Calculated properties

tetragonal ZrTiO4 (zirconium titanate) [P-4m2, tetragonal], 2.5 GPa by PET-OMat-S (machine-learned potential) (remark: without LO-TO splitting) => highest-frequency Γ mode without LO–TO splitting 662 1/cm [experimental value: ZrTiO4 (alloy, Pbcn) at ambient pressure: highest zone-centre phonon 799 cm⁻¹ (Raman spectroscopy)]
orthorhombic ZrTi3Si4 [Pmm2, orthorhombic] by revPBE => density of electronic states g(E) within roughly 0.2 eV on either side of the Fermi level 0.488 states/eV per atom
orthorhombic MnNiZn2Te4 [Pmm2, orthorhombic] by DFT-PBE (remark: doubtful) => mean atomic volume 28 A^3/atom
trigonal selenium [P3221, trigonal], +3.6% biaxial strain parallel to (11-20) by PBE+D3 => mean atomic volume 27 A^3/atom [experimental value: unstrained Se (P3121): volume 26.10 Å³/atom (diffraction)]
NaCl-type terbium arsenide by DFT-PBEsol => net magnetization 3.0 μB/atom
Ge3Si2C [P3m1] by PET-OMat-S (machine-learned potential) (remark: without LO-TO splitting) => highest-frequency Γ mode without LO–TO splitting 722 1/cm
In3P2As [P3m1] by DFT (LDA) => mean atomic volume 26 A^3/atom
tetragonal SrPbSn2O6 [I-42m, tetragonal], uniaxial [001] strain of -1% by DFT-PBE => cell length a 5.774 Å, cell length c 8.295 Å, volumetric mass density 7.544 g/cc, nearest-neighbor distance averaged over all atoms 2.189 Å, shortest O nearest-neighbour distance 2.074 Å, longest O bond length in the first coordination shell 2.088 Å
tetragonal GaAlN2 [P-4m2, tetragonal] by PET-OMAD-S+D3(BJ) (machine-learned potential) => Hill shear modulus 106.5 GPa, Young's modulus (Voigt–Reuss–Hill average) 270.4 GPa, C11 368.9 GPa, C12 64.42 GPa, C13 154.9 GPa, C33 272.3 GPa
rock-salt NbC [Fm-3m] by optB86b-vdW (remark: without LO-TO splitting) => highest-frequency Γ mode without LO–TO splitting 532 1/cm [experimental value: zone-centre TO phonon 17 THz (zone-centre optical mode, TO and LO not distinguished)]
Ga2SeS, sheet, +1% equibiaxial in-plane strain by HSE06@PBE => calculated Eg (direct) 3.327 eV
tetragonal Ba2Hf2N3F3 [P-4m2, tetragonal] by DFT-PBE => electron effective mass 0.53 mₑ
monoclinic ZrTa2C3 [P21/m, monoclinic], uniaxial [001] strain of +1% by DFT-PBEsol => density of electronic states g(E) within roughly 0.4 eV on either side of the Fermi level 0.288 states/eV per atom, E(ε) − E(0) 1.584 meV atom⁻¹, longitudinal stress in uniaxial tension (+) or compression (−) 4.438 GPa
monoclinic AgMnCu2F7 [C2/m, monoclinic] by PBE+U => maximum atom-resolved spin moment 4.430 μB
monoclinic Bi2Sb2Se3Te3 [Cm, monoclinic], 3 GPa by DFT (LDA) (remark: doubtful: the gap is so narrow that the bands may be crossed or inverted) => calculated VBM–CBM gap 0.0 eV
La2PtAlPb2 [Imm2] by revPBE => mean atomic volume 29 A^3/atom
GaTe (gallium telluride), sheet, +1.5% in-plane uniaxial strain perpendicular to the shortest lattice vector by DFT-PBE => mh* (harmonic average over directions) 1.621 mₑ, E(ε) − E(0) 1.265 meV atom⁻¹, 2D uniaxial stress σ (positive in tension) 0.790 N/m
orthorhombic MnGeTe2 [Pmmm, orthorhombic] by DFT-PBE => maximum atom-resolved spin moment 4.406 μB
tetragonal InGaN2 [P-4m2, tetragonal] by PBE0 => calculated Eg (direct) 1.773 eV [experimental value: In0.5Ga0.5N (alloy, wurtzite, P63mc): band gap 1.75 eV (film, 295 K, optical absorption)]
rhombohedral MgCdSn2O6 [R3, rhombohedral] by DFT-PBEsol => calculated VBM–CBM gap 1.7 eV
monoclinic Co3Al4 [C2/m, monoclinic] by DFT (LDA) => density of electronic states g(E) within roughly 0.2 eV on either side of the Fermi level 0.574 states/eV per atom
orthorhombic Fe2CoPd [Pmmm, orthorhombic] by DFT-PBE => density of electronic states g(E) within roughly 0.2 eV on either side of the Fermi level 1.068 states/eV per atom, Fermi-surface average of vF 2.825 10⁵ m/s, spin polarization near EF -72.25 %, maximum atom-resolved spin moment 2.837 μB
hexagonal InGaO3 [P63/mmc, hexagonal] by DFT-PBE => mean atomic volume 12 A^3/atom [experimental value: volume 11.42 Å³/atom (diffraction)]
monoclinic Y2TaNbO8 [P2, monoclinic], +3% [010] uniaxial strain, lateral dimensions fixed by RPBE => calculated Eg (direct) 3.826 eV